SnGe4 (space group Imm2); MACE-MPA-0 (machine-learned potential); arithmetic mean of the Voigt and Reuss shear moduli 29.78 GPa; Hill-averaged Young's modulus 76.90 GPa; Hill-averaged Poisson ratio 0.291; Vickers hardness predicted by an empirical model 4.497 GPa
ordered Si0.5Ge0.5C (space group P-4m2); PBE; arithmetic mean of the Voigt and Reuss shear moduli 165.2 GPa; Hill-averaged Young's modulus 385.1 GPa; alloy formation enthalpy from the F-43m parent compounds SiC and GeC 8.615 meV atom⁻¹; Hill-averaged Poisson ratio 0.166; vL (polycrystal) 9.495 km s⁻¹; transverse elastic wave velocity in the polycrystal 6.009 km s⁻¹
rock-salt NbC (space group Fm-3m); PET-OMat-S (machine-learned potential); arithmetic mean of the Voigt and Reuss shear moduli 149.9 GPa; Hill-averaged Young's modulus 382.3 GPa; elastic tensor component C11 582.1 GPa; elastic tensor component C12 134.2 GPa; elastic tensor component C44 114.0 GPa; vs expt.: shear modulus 188 GPa (B1, 300 K), Young's modulus 455 GPa (nanoindentation), C11 620 GPa (rock salt, single crystal), C12 200 GPa (rock salt, single crystal), C44 150 GPa (rock salt, single crystal)
Mg3Sn (space group Cmmm); PET-OMat-S (machine-learned potential); arithmetic mean of the Voigt and Reuss shear moduli 23.86 GPa; Hill-averaged Young's modulus 60.83 GPa; max. Γ phonon freq. (computed cell) 258.7 1/cm
In2N5Sc2Y (space group I4mm); PBEsol; arithmetic mean of the Voigt and Reuss shear moduli 114.9 GPa; Hill-averaged Young's modulus 285.1 GPa; elastic tensor component C11 354.1 GPa; elastic tensor component C12 77.00 GPa
CdPbPt (space group F-43m); MACE-MPA-0 (machine-learned potential); arithmetic mean of the Voigt and Reuss shear moduli 13.67 GPa; Hill-averaged Young's modulus 37.88 GPa; elastic tensor component C11 76.73 GPa; elastic tensor component C12 44.56 GPa; elastic tensor component C44 12.26 GPa; Hill-averaged Poisson ratio 0.386
O6PbRuSr2 (space group C2/m); MACE-MPA-0 (machine-learned potential); arithmetic mean of the Voigt and Reuss shear moduli 52.83 GPa; Hill-averaged Young's modulus 136.5 GPa; max. Γ phonon freq. (computed cell) 547.2 1/cm; alloy formation enthalpy from the Cmcm parent compounds SrRuO3 and SrPbO3 19.31 meV atom⁻¹
ordered BaNCSI0.5Cl0.5 (space group Pm); MACE-MPA-0+D3(BJ) (machine-learned potential); arithmetic mean of the Voigt and Reuss shear moduli 9.57 GPa; Hill-averaged Young's modulus 26.00 GPa; max. Γ phonon freq. (computed cell) 2100 1/cm; alloy formation enthalpy from the P21/m parent compounds BaNCSCl and BaNCSI 16.60 meV atom⁻¹; Hill-averaged Poisson ratio 0.358; vL (polycrystal) 3.497 km s⁻¹
ordered Hf0.5Zr0.5SiS (space group Imma); PET-OMat-S+D3(BJ) (machine-learned potential); arithmetic mean of the Voigt and Reuss shear moduli 102.3 GPa; Hill-averaged Young's modulus 244.7 GPa; max. Γ phonon freq. (computed cell) 407.4 1/cm; alloy formation enthalpy from the P4/nmm parent compounds ZrSiS and HfSiS 0.792 meV atom⁻¹; Hill-averaged Poisson ratio 0.196; vL (polycrystal) 6.401 km s⁻¹
Al2InO6Sc (space group R3); MACE-MPA-0 (machine-learned potential); arithmetic mean of the Voigt and Reuss shear moduli 91.13 GPa; Hill-averaged Young's modulus 235.7 GPa; elastic tensor component C11 340.4 GPa; elastic tensor component C12 150.8 GPa; elastic tensor component C13 112.6 GPa; elastic tensor component C33 287.3 GPa
GaInO3 (space group R-3); PBEsol; arithmetic mean of the Voigt and Reuss shear moduli 74.66 GPa; Hill-averaged Young's modulus 198.0 GPa; elastic tensor component C11 323.0 GPa; elastic tensor component C12 160.0 GPa; elastic tensor component C13 120.0 GPa; elastic tensor component C33 272.6 GPa
Pd (space group Fm-3m); LDA; arithmetic mean of the Voigt and Reuss shear moduli 54.49 GPa; Hill-averaged Young's modulus 151.7 GPa; elastic tensor component C11 269.7 GPa; elastic tensor component C12 215.9 GPa; elastic tensor component C44 87.08 GPa; max. Γ phonon freq. (computed cell) 237.9 1/cm; vs expt.: shear modulus 43.6 GPa (fcc), Young's modulus 121 GPa, C11 226.2 GPa (280 K), C12 176.1 GPa (0 K, adiabatic), C44 71.37 GPa (single crystal, 293 K, ultrasonic)
Mg3CdO4 (space group Pm-3m); r2SCAN; arithmetic mean of the Voigt and Reuss shear moduli 97.30 GPa; Hill-averaged Young's modulus 243.3 GPa; alloy formation enthalpy from the Fm-3m parent compounds CdO and MgO 152.0 meV atom⁻¹; Hill-averaged Poisson ratio 0.251; vL (polycrystal) 7.736 km s⁻¹; transverse elastic wave velocity in the polycrystal 4.464 km s⁻¹
La2YH6F3 (space group R-3m); SevenNet-l3i5 (machine-learned potential); arithmetic mean of the Voigt and Reuss shear moduli 23.10 GPa; Hill-averaged Young's modulus 63.87 GPa; max. Γ phonon freq. (computed cell) 1754 1/cm; alloy formation enthalpy from the P6/mmm parent compounds LaH2F and YH2F 6.026 meV atom⁻¹
ordered Sc0.25In0.25Ga0.5N (space group Pm); PET-OMat-S (machine-learned potential); arithmetic mean of the Voigt and Reuss shear moduli 68.66 GPa; Hill-averaged Young's modulus 177.2 GPa; alloy formation enthalpy from the Pmn21 parent compounds InGaN2 and ScGaN2 9.065 meV atom⁻¹
Al2NP (space group P3m1); PBE (remark: doubtful); arithmetic mean of the Voigt and Reuss shear moduli 57.57 GPa; Hill-averaged Young's modulus 147.3 GPa; elastic tensor component C11 180.3 GPa; elastic tensor component C12 77.29 GPa; elastic tensor component C13 59.98 GPa; elastic tensor component C33 253.0 GPa
ordered Sr0.25Ca0.75O (space group R-3m); SevenNet-l3i5 (machine-learned potential); arithmetic mean of the Voigt and Reuss shear moduli 63.25 GPa; Hill-averaged Young's modulus 155.7 GPa; elastic tensor component C11 178.3 GPa; elastic tensor component C12 55.27 GPa; elastic tensor component C13 54.63 GPa; elastic tensor component C33 182.4 GPa
Sn3Ge2SiN8 (space group Pm); SevenNet-0 (machine-learned potential); arithmetic mean of the Voigt and Reuss shear moduli 43.67 GPa; Hill-averaged Young's modulus 118.3 GPa; Hill-averaged Poisson ratio 0.355; Vickers hardness predicted by an empirical model 6.594 GPa
AgAuK4P2 (space group C2/m); PET-MAD-S 1.6+D3(BJ) (machine-learned potential); arithmetic mean of the Voigt and Reuss shear moduli 13.43 GPa; Hill-averaged Young's modulus 34.67 GPa; max. Γ phonon freq. (computed cell) 304.9 1/cm; alloy formation enthalpy from the Cmcm parent compounds K2AuP and K2AgP -5.432 meV atom⁻¹; Hill-averaged Poisson ratio 0.291; vL (polycrystal) 3.357 km s⁻¹
PtPdNi2SiGe3 (space group Pm); PET-OMat-S (machine-learned potential); arithmetic mean of the Voigt and Reuss shear moduli 52.89 GPa; Hill-averaged Young's modulus 140.5 GPa; max. Γ phonon freq. (computed cell) 347.7 1/cm; alloy formation enthalpy from the Pm parent compounds PtPdNi2Si4 and PtPdNi2Ge4 12.32 meV atom⁻¹
HgZn4Se4Te (space group Imm2); Stillinger-Weber (force field); arithmetic mean of the Voigt and Reuss shear moduli 27.38 GPa; Hill-averaged Young's modulus 72.31 GPa; Hill-averaged Poisson ratio 0.320; vL (polycrystal) 4.147 km s⁻¹; transverse elastic wave velocity in the polycrystal 2.132 km s⁻¹; θD from elastic constants 243.2 K
GeSiW (space group C2/m); PET-OMAD-S (machine-learned potential); arithmetic mean of the Voigt and Reuss shear moduli 152.3 GPa; Hill-averaged Young's modulus 364.4 GPa
CCrHf2N2 (space group P3m1); PBEsol; arithmetic mean of the Voigt and Reuss shear moduli 171.2 GPa; Hill-averaged Young's modulus 418.7 GPa; elastic tensor component C11 509.7 GPa; elastic tensor component C12 149.8 GPa; elastic tensor component C13 145.8 GPa; elastic tensor component C33 384.3 GPa
AlNi (space group P4/mmm); EAM (force field); arithmetic mean of the Voigt and Reuss shear moduli 67.58 GPa; Hill-averaged Young's modulus 177.9 GPa; Hill-averaged Poisson ratio 0.316; vL (polycrystal) 6.338 km s⁻¹; transverse elastic wave velocity in the polycrystal 3.285 km s⁻¹; θD from elastic constants 487.0 K; vs expt.: AlNi (Pm-3m): shear modulus 71.5 GPa (polycrystal, 295 K), Young's modulus 193 GPa (polycrystal, 295 K); AlNi (Pm-3m): Poisson's ratio 0.307
ordered InP0.5As0.5 (space group I-42d); PET-OMat-S (machine-learned potential); arithmetic mean of the Voigt and Reuss shear moduli 28.94 GPa; Hill-averaged Young's modulus 73.35 GPa; elastic tensor component C11 77.87 GPa; elastic tensor component C12 39.73 GPa; elastic tensor component C13 39.85 GPa; elastic tensor component C33 78.02 GPa
Au2CuSn3 (space group R-3c); PET-OMAD-S (machine-learned potential); arithmetic mean of the Voigt and Reuss shear moduli 24.98 GPa; Hill-averaged Young's modulus 68.28 GPa; elastic tensor component C11 111.4 GPa; elastic tensor component C12 77.56 GPa; elastic tensor component C13 60.02 GPa; elastic tensor component C33 153.2 GPa
Al4Ga2InP8Sc (space group Pm); GFN1-xTB (tight binding); arithmetic mean of the Voigt and Reuss shear moduli 26.52 GPa; Hill-averaged Young's modulus 70.47 GPa; max. Γ phonon freq. (computed cell) 449.3 1/cm; alloy formation enthalpy from the Pm parent compounds InGaAl2P4 and ScGaAl2P4 -22.46 meV atom⁻¹; Hill-averaged Poisson ratio 0.329; vL (polycrystal) 5.803 km s⁻¹
YCuCoP2 (space group I-4m2); MACE-MPA-0 (machine-learned potential); arithmetic mean of the Voigt and Reuss shear moduli 54.97 GPa; Hill-averaged Young's modulus 139.4 GPa; elastic tensor component C11 226.7 GPa; elastic tensor component C12 73.47 GPa; elastic tensor component C13 60.85 GPa; elastic tensor component C33 113.1 GPa
AuCoSi2 (space group Pmn21); PET-OMat-S (machine-learned potential); arithmetic mean of the Voigt and Reuss shear moduli 28.65 GPa; Hill-averaged Young's modulus 80.63 GPa
AgLiO6Ta2 (space group R32); PBEsol; arithmetic mean of the Voigt and Reuss shear moduli 72.50 GPa; Hill-averaged Young's modulus 189.8 GPa; max. Γ phonon freq. (computed cell) 903.0 1/cm; Hill-averaged Poisson ratio 0.309; vL (polycrystal) 5.603 km s⁻¹; transverse elastic wave velocity in the polycrystal 2.947 km s⁻¹
CoGePtSi (space group P21); PET-OMat-S (machine-learned potential); arithmetic mean of the Voigt and Reuss shear moduli 47.78 GPa; Hill-averaged Young's modulus 130.1 GPa; Hill-averaged Poisson ratio 0.361; vL (polycrystal) 4.541 km s⁻¹; transverse elastic wave velocity in the polycrystal 2.116 km s⁻¹; θD from elastic constants 295.7 K
ordered Mg2TiSi0.5Ge0.5O6 (space group R3); SevenNet-l3i5+D3(BJ) (machine-learned potential); arithmetic mean of the Voigt and Reuss shear moduli 88.10 GPa; Hill-averaged Young's modulus 227.4 GPa; elastic tensor component C11 342.5 GPa; elastic tensor component C12 154.9 GPa; elastic tensor component C13 95.42 GPa; elastic tensor component C33 276.0 GPa